Simulation summary

AgGaSe2 in Pna21, temperature: 300 by Boltzmann equation in PET-MAD, on a structure that the potential relaxed and DFT didn't => share of the lattice thermal conductivity that is tunnelling between modes at 300 K by the Boltzmann equation in a learned potential 18.95 %, share of the heat-carrying phonons' scattering that is by four-phonon collisions at 300 K by the Boltzmann equation in a learned potential 23.0 %, free path beyond which half of the heat is carried at 300 K by the Boltzmann equation in a learned potential 14.8 nm, lattice thermal conductivity along a at 300 K by the Boltzmann equation in a learned potential 0.58 W/(m K), lattice thermal conductivity along b at 300 K by the Boltzmann equation in a learned potential 0.67 W/(m K), lattice thermal conductivity along c at 300 K by the Boltzmann equation in a learned potential 0.68 W/(m K); vs measured: AgGaSe2 (I-42d): thermal conductivity 1.1 W/(m K) (single crystal, in the basal plane), thermal conductivity 1 W/(m K) (single crystal, along c)
Be1 Mg3 Se4 in I4̄2m, temperature: 300 by Boltzmann equation in PET-MAD, on a structure that the potential relaxed and DFT didn't => share of the lattice thermal conductivity that is tunnelling between modes at 300 K by the Boltzmann equation in a learned potential 0.56 %, share of the heat-carrying phonons' scattering that is by four-phonon collisions at 300 K by the Boltzmann equation in a learned potential 11.4 %, free path beyond which half of the heat is carried at 300 K by the Boltzmann equation in a learned potential 170.0 nm, lattice thermal conductivity along a at 300 K by the Boltzmann equation in a learned potential 21.05 W/(m K), lattice thermal conductivity along b at 300 K by the Boltzmann equation in a learned potential 21.05 W/(m K), lattice thermal conductivity along c at 300 K by the Boltzmann equation in a learned potential 18.90 W/(m K)
Al1 Cs3 O3 in P2₁/c, temperature: 300 by Boltzmann equation in PET-MAD, on a structure that the potential relaxed and DFT didn't => share of the lattice thermal conductivity that is tunnelling between modes at 300 K by the Boltzmann equation in a learned potential 46.95 %, share of the heat-carrying phonons' scattering that is by four-phonon collisions at 300 K by the Boltzmann equation in a learned potential 14.5 %, free path beyond which half of the heat is carried at 300 K by the Boltzmann equation in a learned potential 2.6 nm, lattice thermal conductivity along a at 300 K by the Boltzmann equation in a learned potential 0.52 W/(m K), lattice thermal conductivity along b at 300 K by the Boltzmann equation in a learned potential 0.35 W/(m K), lattice thermal conductivity along c at 300 K by the Boltzmann equation in a learned potential 0.53 W/(m K)
Li2BaW2O8 in P21/c, temperature: 300 by Boltzmann equation in PET-MAD, on a structure that the potential relaxed and DFT didn't => share of the lattice thermal conductivity that is tunnelling between modes at 300 K by the Boltzmann equation in a learned potential 40.78 %, share of the heat-carrying phonons' scattering that is by four-phonon collisions at 300 K by the Boltzmann equation in a learned potential 24.9 %, free path beyond which half of the heat is carried at 300 K by the Boltzmann equation in a learned potential 10.9 nm, lattice thermal conductivity along a at 300 K by the Boltzmann equation in a learned potential 0.91 W/(m K), lattice thermal conductivity along b at 300 K by the Boltzmann equation in a learned potential 0.69 W/(m K), lattice thermal conductivity along c at 300 K by the Boltzmann equation in a learned potential 0.80 W/(m K)
Co1 Cu1 Hf2 Sn2 in P4̄m2, temperature: 300 by Boltzmann equation in PET-MAD, on a structure that the potential relaxed and DFT didn't => share of the lattice thermal conductivity that is tunnelling between modes at 300 K by the Boltzmann equation in a learned potential 0.69 %, share of the heat-carrying phonons' scattering that is by four-phonon collisions at 300 K by the Boltzmann equation in a learned potential 4.4 %, free path beyond which half of the heat is carried at 300 K by the Boltzmann equation in a learned potential 72.2 nm, lattice thermal conductivity along a at 300 K by the Boltzmann equation in a learned potential 13.31 W/(m K), lattice thermal conductivity along b at 300 K by the Boltzmann equation in a learned potential 13.31 W/(m K), lattice thermal conductivity along c at 300 K by the Boltzmann equation in a learned potential 10.43 W/(m K)
In2 Mg1 O4 in Fd3̄m, temperature: 300 by Boltzmann equation in PET-MAD, on a structure that the potential relaxed and DFT didn't => share of the lattice thermal conductivity that is tunnelling between modes at 300 K by the Boltzmann equation in a learned potential 2.33 %, share of the heat-carrying phonons' scattering that is by four-phonon collisions at 300 K by the Boltzmann equation in a learned potential 3.6 %, free path beyond which half of the heat is carried at 300 K by the Boltzmann equation in a learned potential 189.4 nm, lattice thermal conductivity along a at 300 K by the Boltzmann equation in a learned potential 24.57 W/(m K), lattice thermal conductivity along b at 300 K by the Boltzmann equation in a learned potential 24.57 W/(m K), lattice thermal conductivity along c at 300 K by the Boltzmann equation in a learned potential 24.57 W/(m K)
Al3 La1 O8 Pb2 in Pn3̄m, temperature: 300 by Boltzmann equation in PET-MAD, on a structure that the potential relaxed and DFT didn't => share of the lattice thermal conductivity that is tunnelling between modes at 300 K by the Boltzmann equation in a learned potential 36.00 %, share of the heat-carrying phonons' scattering that is by four-phonon collisions at 300 K by the Boltzmann equation in a learned potential 6.0 %, free path beyond which half of the heat is carried at 300 K by the Boltzmann equation in a learned potential 10.8 nm, lattice thermal conductivity along a at 300 K by the Boltzmann equation in a learned potential 2.16 W/(m K), lattice thermal conductivity along b at 300 K by the Boltzmann equation in a learned potential 2.16 W/(m K), lattice thermal conductivity along c at 300 K by the Boltzmann equation in a learned potential 2.16 W/(m K)
Ca2 F2 S1 in P3̄m1, temperature: 300 by Boltzmann equation in PET-MAD, on a structure that the potential relaxed and DFT didn't => share of the lattice thermal conductivity that is tunnelling between modes at 300 K by the Boltzmann equation in a learned potential 13.68 %, share of the heat-carrying phonons' scattering that is by four-phonon collisions at 300 K by the Boltzmann equation in a learned potential 10.0 %, free path beyond which half of the heat is carried at 300 K by the Boltzmann equation in a learned potential 12.7 nm, lattice thermal conductivity along a at 300 K by the Boltzmann equation in a learned potential 5.38 W/(m K), lattice thermal conductivity along b at 300 K by the Boltzmann equation in a learned potential 5.38 W/(m K), lattice thermal conductivity along c at 300 K by the Boltzmann equation in a learned potential 6.35 W/(m K)
Ge2 O9 Ta2 in R3̄c, temperature: 300, grain: 20 by Boltzmann equation in PET-MAD, on a structure that the potential relaxed and DFT didn't => share of the lattice thermal conductivity that is tunnelling between modes at 300 K by the Boltzmann equation in a learned potential 7.00 %, share of the heat-carrying phonons' scattering that is by four-phonon collisions at 300 K by the Boltzmann equation in a learned potential 6.0 %, free path beyond which half of the heat is carried at 300 K by the Boltzmann equation in a learned potential 71.2 nm, lattice thermal conductivity along a at 300 K by the Boltzmann equation in a learned potential 6.74 W/(m K), lattice thermal conductivity along b at 300 K by the Boltzmann equation in a learned potential 6.74 W/(m K), lattice thermal conductivity along c at 300 K by the Boltzmann equation in a learned potential 8.78 W/(m K)
Zr2Nb3Co4CuSn5 in I-4m2, temperature: 300 by Boltzmann equation in PET-MAD, on a structure that the potential relaxed and DFT didn't => share of the lattice thermal conductivity that is tunnelling between modes at 300 K by the Boltzmann equation in a learned potential 2.49 %, share of the heat-carrying phonons' scattering that is by four-phonon collisions at 300 K by the Boltzmann equation in a learned potential 3.5 %, free path beyond which half of the heat is carried at 300 K by the Boltzmann equation in a learned potential 37.3 nm, lattice thermal conductivity along a at 300 K by the Boltzmann equation in a learned potential 14.36 W/(m K), lattice thermal conductivity along b at 300 K by the Boltzmann equation in a learned potential 14.36 W/(m K), lattice thermal conductivity along c at 300 K by the Boltzmann equation in a learned potential 6.91 W/(m K)
LaAlTeO6 in P312, temperature: 300 by Boltzmann equation in PET-MAD, on a structure that the potential relaxed and DFT didn't => share of the lattice thermal conductivity that is tunnelling between modes at 300 K by the Boltzmann equation in a learned potential 2.40 %, share of the heat-carrying phonons' scattering that is by four-phonon collisions at 300 K by the Boltzmann equation in a learned potential 4.2 %, free path beyond which half of the heat is carried at 300 K by the Boltzmann equation in a learned potential 31.1 nm, lattice thermal conductivity along a at 300 K by the Boltzmann equation in a learned potential 8.62 W/(m K), lattice thermal conductivity along b at 300 K by the Boltzmann equation in a learned potential 8.62 W/(m K), lattice thermal conductivity along c at 300 K by the Boltzmann equation in a learned potential 7.96 W/(m K)
Br3 Sc1 in R3̄c, temperature: 300 by Boltzmann equation in PET-MAD, on a structure that the potential relaxed and DFT didn't => share of the lattice thermal conductivity that is tunnelling between modes at 300 K by the Boltzmann equation in a learned potential 7.72 %, share of the heat-carrying phonons' scattering that is by four-phonon collisions at 300 K by the Boltzmann equation in a learned potential 11.1 %, free path beyond which half of the heat is carried at 300 K by the Boltzmann equation in a learned potential 12.1 nm, lattice thermal conductivity along a at 300 K by the Boltzmann equation in a learned potential 2.05 W/(m K), lattice thermal conductivity along b at 300 K by the Boltzmann equation in a learned potential 2.05 W/(m K), lattice thermal conductivity along c at 300 K by the Boltzmann equation in a learned potential 3.05 W/(m K)
Au1 Sb1 Te1 in C2/c, temperature: 300 by Boltzmann equation in PET-MAD, on a structure that the potential relaxed and DFT didn't => share of the lattice thermal conductivity that is tunnelling between modes at 300 K by the Boltzmann equation in a learned potential 5.06 %, share of the heat-carrying phonons' scattering that is by four-phonon collisions at 300 K by the Boltzmann equation in a learned potential 16.7 %, free path beyond which half of the heat is carried at 300 K by the Boltzmann equation in a learned potential 22.4 nm, lattice thermal conductivity along a at 300 K by the Boltzmann equation in a learned potential 1.66 W/(m K), lattice thermal conductivity along b at 300 K by the Boltzmann equation in a learned potential 0.62 W/(m K), lattice thermal conductivity along c at 300 K by the Boltzmann equation in a learned potential 1.86 W/(m K)
GeSi2N4 in Fd-3m, temperature: 300 by Boltzmann equation in PET-MAD, on a structure that the potential relaxed and DFT didn't => share of the lattice thermal conductivity that is tunnelling between modes at 300 K by the Boltzmann equation in a learned potential 2.26 %, share of the heat-carrying phonons' scattering that is by four-phonon collisions at 300 K by the Boltzmann equation in a learned potential 1.4 %, free path beyond which half of the heat is carried at 300 K by the Boltzmann equation in a learned potential 213.3 nm, lattice thermal conductivity along a at 300 K by the Boltzmann equation in a learned potential 78.61 W/(m K), lattice thermal conductivity along b at 300 K by the Boltzmann equation in a learned potential 78.61 W/(m K), lattice thermal conductivity along c at 300 K by the Boltzmann equation in a learned potential 78.61 W/(m K)
O4 Pb1 Pt1 in Pnma, temperature: 300 by Boltzmann equation in PET-MAD, on a structure that the potential relaxed and DFT didn't => share of the lattice thermal conductivity that is tunnelling between modes at 300 K by the Boltzmann equation in a learned potential 1.00 %, share of the heat-carrying phonons' scattering that is by four-phonon collisions at 300 K by the Boltzmann equation in a learned potential 6.0 %, free path beyond which half of the heat is carried at 300 K by the Boltzmann equation in a learned potential 56.1 nm, lattice thermal conductivity along a at 300 K by the Boltzmann equation in a learned potential 9.36 W/(m K), lattice thermal conductivity along b at 300 K by the Boltzmann equation in a learned potential 34.98 W/(m K), lattice thermal conductivity along c at 300 K by the Boltzmann equation in a learned potential 4.37 W/(m K)
β-NaFeO2-type ZnGeN₂, temperature: 300 by Boltzmann equation in PET-MAD, on a structure that the potential relaxed and DFT didn't => share of the lattice thermal conductivity that is tunnelling between modes at 300 K by the Boltzmann equation in a learned potential 0.37 %, share of the heat-carrying phonons' scattering that is by four-phonon collisions at 300 K by the Boltzmann equation in a learned potential 3.5 %, free path beyond which half of the heat is carried at 300 K by the Boltzmann equation in a learned potential 454.0 nm, lattice thermal conductivity along a at 300 K by the Boltzmann equation in a learned potential 67.71 W/(m K), lattice thermal conductivity along b at 300 K by the Boltzmann equation in a learned potential 63.97 W/(m K), lattice thermal conductivity along c at 300 K by the Boltzmann equation in a learned potential 70.78 W/(m K)
Lu1 P12 Rh1 Ru3 in R3̄, temperature: 300 by Boltzmann equation in PET-MAD, on a structure that the potential relaxed and DFT didn't => share of the lattice thermal conductivity that is tunnelling between modes at 300 K by the Boltzmann equation in a learned potential 7.00 %, share of the heat-carrying phonons' scattering that is by four-phonon collisions at 300 K by the Boltzmann equation in a learned potential 10.0 %, free path beyond which half of the heat is carried at 300 K by the Boltzmann equation in a learned potential 13.8 nm, lattice thermal conductivity along a at 300 K by the Boltzmann equation in a learned potential 4.09 W/(m K), lattice thermal conductivity along b at 300 K by the Boltzmann equation in a learned potential 4.09 W/(m K), lattice thermal conductivity along c at 300 K by the Boltzmann equation in a learned potential 4.11 W/(m K)
O3 Sc2 in C2/m, temperature: 300 by Boltzmann equation in PET-MAD, on a structure that the potential relaxed and DFT didn't => share of the lattice thermal conductivity that is tunnelling between modes at 300 K by the Boltzmann equation in a learned potential 6.33 %, share of the heat-carrying phonons' scattering that is by four-phonon collisions at 300 K by the Boltzmann equation in a learned potential 6.7 %, free path beyond which half of the heat is carried at 300 K by the Boltzmann equation in a learned potential 17.5 nm, lattice thermal conductivity along a at 300 K by the Boltzmann equation in a learned potential 8.10 W/(m K), lattice thermal conductivity along b at 300 K by the Boltzmann equation in a learned potential 10.79 W/(m K), lattice thermal conductivity along c at 300 K by the Boltzmann equation in a learned potential 6.94 W/(m K); vs measured: O3 Sc2 (Ia-3): thermal conductivity 16.5 W/(m K) (undoped), thermal conductivity 18 W/(m K) (295 K)
chalcopyrite AgGaTe₂, temperature: 300 by Boltzmann equation in PET-MAD, on a structure that the potential relaxed and DFT didn't => share of the lattice thermal conductivity that is tunnelling between modes at 300 K by the Boltzmann equation in a learned potential 3.40 %, share of the heat-carrying phonons' scattering that is by four-phonon collisions at 300 K by the Boltzmann equation in a learned potential 20.9 %, free path beyond which half of the heat is carried at 300 K by the Boltzmann equation in a learned potential 99.1 nm, lattice thermal conductivity along a at 300 K by the Boltzmann equation in a learned potential 2.42 W/(m K), lattice thermal conductivity along b at 300 K by the Boltzmann equation in a learned potential 2.42 W/(m K), lattice thermal conductivity along c at 300 K by the Boltzmann equation in a learned potential 2.33 W/(m K); vs measured: thermal conductivity 1 W/(m K) (chalcopyrite, 300 K)
Cd2Pt3O8 in R-3m, temperature: 300 by Boltzmann equation in PET-MAD, on a structure that the potential relaxed and DFT didn't => share of the lattice thermal conductivity that is tunnelling between modes at 300 K by the Boltzmann equation in a learned potential 1.64 %, share of the heat-carrying phonons' scattering that is by four-phonon collisions at 300 K by the Boltzmann equation in a learned potential 5.0 %, free path beyond which half of the heat is carried at 300 K by the Boltzmann equation in a learned potential 65.8 nm, lattice thermal conductivity along a at 300 K by the Boltzmann equation in a learned potential 19.60 W/(m K), lattice thermal conductivity along b at 300 K by the Boltzmann equation in a learned potential 19.60 W/(m K), lattice thermal conductivity along c at 300 K by the Boltzmann equation in a learned potential 8.89 W/(m K)
Ca1 Fe3 Pt1 Sb12 in R3̄, temperature: 300 by Boltzmann equation in PET-MAD, on a structure that the potential relaxed and DFT didn't => share of the lattice thermal conductivity that is tunnelling between modes at 300 K by the Boltzmann equation in a learned potential 5.08 %, share of the heat-carrying phonons' scattering that is by four-phonon collisions at 300 K by the Boltzmann equation in a learned potential 8.6 %, free path beyond which half of the heat is carried at 300 K by the Boltzmann equation in a learned potential 70.7 nm, lattice thermal conductivity along a at 300 K by the Boltzmann equation in a learned potential 4.00 W/(m K), lattice thermal conductivity along b at 300 K by the Boltzmann equation in a learned potential 4.00 W/(m K), lattice thermal conductivity along c at 300 K by the Boltzmann equation in a learned potential 4.51 W/(m K)
Se1 Te1 Zn2 in P4̄m2, temperature: 300 by Boltzmann equation in PET-MAD, on a structure that the potential relaxed and DFT didn't => share of the lattice thermal conductivity that is tunnelling between modes at 300 K by the Boltzmann equation in a learned potential 0.40 %, share of the heat-carrying phonons' scattering that is by four-phonon collisions at 300 K by the Boltzmann equation in a learned potential 14.1 %, free path beyond which half of the heat is carried at 300 K by the Boltzmann equation in a learned potential 192.5 nm, lattice thermal conductivity along a at 300 K by the Boltzmann equation in a learned potential 15.64 W/(m K), lattice thermal conductivity along b at 300 K by the Boltzmann equation in a learned potential 15.64 W/(m K), lattice thermal conductivity along c at 300 K by the Boltzmann equation in a learned potential 15.07 W/(m K)
Ca1 I3 Na1 in R3c, temperature: 300 by Boltzmann equation in PET-MAD, on a structure that the potential relaxed and DFT didn't => share of the lattice thermal conductivity that is tunnelling between modes at 300 K by the Boltzmann equation in a learned potential 13.00 %, share of the heat-carrying phonons' scattering that is by four-phonon collisions at 300 K by the Boltzmann equation in a learned potential 16.0 %, free path beyond which half of the heat is carried at 300 K by the Boltzmann equation in a learned potential 21.0 nm, lattice thermal conductivity along a at 300 K by the Boltzmann equation in a learned potential 0.75 W/(m K), lattice thermal conductivity along b at 300 K by the Boltzmann equation in a learned potential 0.75 W/(m K), lattice thermal conductivity along c at 300 K by the Boltzmann equation in a learned potential 1.00 W/(m K)
LaZnAsO in R-3m, temperature: 300 by Boltzmann equation in PET-MAD, on a structure that the potential relaxed and DFT didn't => share of the lattice thermal conductivity that is tunnelling between modes at 300 K by the Boltzmann equation in a learned potential 2.40 %, share of the heat-carrying phonons' scattering that is by four-phonon collisions at 300 K by the Boltzmann equation in a learned potential 6.3 %, free path beyond which half of the heat is carried at 300 K by the Boltzmann equation in a learned potential 50.4 nm, lattice thermal conductivity along a at 300 K by the Boltzmann equation in a learned potential 6.88 W/(m K), lattice thermal conductivity along b at 300 K by the Boltzmann equation in a learned potential 6.88 W/(m K), lattice thermal conductivity along c at 300 K by the Boltzmann equation in a learned potential 3.64 W/(m K)